Computed values

[DFT-PBE] monoclinic NbWMo2 (space group P2/m, monoclinic), +1% isotropic strain within the (001) plane: volume = 16.6 Å³ per atom
[GW (G₀W₀@LDA)] trigonal GeO2 (space group P-3m1, trigonal): computed minimum direct band gap = 5.300 eV [lab value: GeO2 (rutile, P42/mnm): band gap = 4.68 eV (10 K, optical absorption)]
[DFT-PBE] NaCl-type LaS: N(E) within ~0.4 eV of EF = 0.533 states/eV per atom
[DFT (r2SCAN)] Ba2OCl2 (space group Ibam) (remark: without LO-TO splitting): highest phonon wavenumber at q = 0 (without LO–TO splitting) = 421 1/cm
[DFT-PBE] monoclinic SnGeSiO6 (space group P2, monoclinic): volume = 17.8 Å³ per atom
[DFT (r2SCAN)] cubic Pm (space group Fm-3m, cubic): bulk modulus B0 = 35 GPa [lab value: Pm (P63/mmc): bulk modulus = 38 GPa (298 K)]
[DFT (LDA)] TiSnS3Se, sheet, +2% biaxial strain in its plane: mean nearest-neighbor separation = 2.468 angstrom, vertical height h between the lowest and highest atoms = 2.969 angstrom, d_min(S–first shell) = 2.385 angstrom, maximum first-shell bond length around sulfur = 2.684 angstrom
[DFT-PBEsol] PbGeP2 (space group I-42d): volume = 23.0 Å³ per atom
[DFT-PBEsol] RuCoNi2 (space group R3m): volume = 11.2 Å³ per atom
[optB88-vdW] orthorhombic Ta2W3Ge2Si8 (space group Fmm2, orthorhombic), (001) plane strained biaxially by +3%, remaining dimensions unchanged: N(E) within ~0.4 eV of EF = 0.269 states/eV per atom
[DFT (r2SCAN)] orthorhombic BaI2 (space group Pnma, orthorhombic): lowest zone-center optical phonon frequency (negative if imaginary) = 24.30 1/cm
[MACE-MPA-0 (machine-learned potential)] trigonal Ti5NbC3N3 (space group P3m1, trigonal): bulk modulus B0 = 281 GPa